ReOs₃ (#194) was studied in r2SCAN, where its volume equals 14.2 Å³ per atom.
Within r2SCAN, Zr₈Co₃Au (#21) is found to have a volume of 19.2 Å³ per atom.
GdVO4 (P4/nbm) was studied in r2SCAN, where its volume equals 12.1 Å³ per atom. When GdVO4 (I41/amd) is measured, the volume is 13.86 Å³/atom (293 K, diffraction).
Within r2SCAN+rVV10, Tl₂UPu₂S₆ (#12) is found to have a volume of 28.8 Å³ per atom.
La₂TiPt₄Sn₃ (#115) was studied in r2SCAN, where its volume equals 22.2 Å³ per atom.
Within r2SCAN+rVV10, AgSb3 (R-3m) is found to have a volume of 25.9 Å³ per atom.
SrCaSn (#11) was studied in r2SCAN, where its volume equals 35.2 Å³ per atom. As measured, SrCaSn (Pnma) has a volume of 35.12 Å³/atom (diffraction).
SrAg₂Al (#194) was studied in r2SCAN, where its volume equals 24.6 Å³ per atom.
Within r2SCAN, TaNb₁₄Au (#123) is found to have a volume of 17.9 Å³ per atom.
Within r2SCAN, Ni₄Al₃Ge (#146) is found to have a volume of 12.1 Å³ per atom.
Within r2SCAN+U, K₃NaPu₂O₆ (#15) is found to have a volume of 16.4 Å³ per atom.
Zr₆CuAs₂ (#189) was studied in r2SCAN, where its volume equals 19.8 Å³ per atom.
Within r2SCAN, Y₂Ta₃Ge₄ (#14) is found to have a volume of 18.6 Å³ per atom.
Pb₄Ga₄GeS₁₂ (#114) was studied in r2SCAN, where its volume equals 24.1 Å³ per atom. In experiments on it, the volume is 23.43 Å³/atom (293 K, diffraction).
Within r2SCAN, SrNi₃Si₂ (#194) is found to have a volume of 15.8 Å³ per atom.
Within r2SCAN, Sc₂RhIrIn₄ (#38) is found to have a volume of 20.3 Å³ per atom.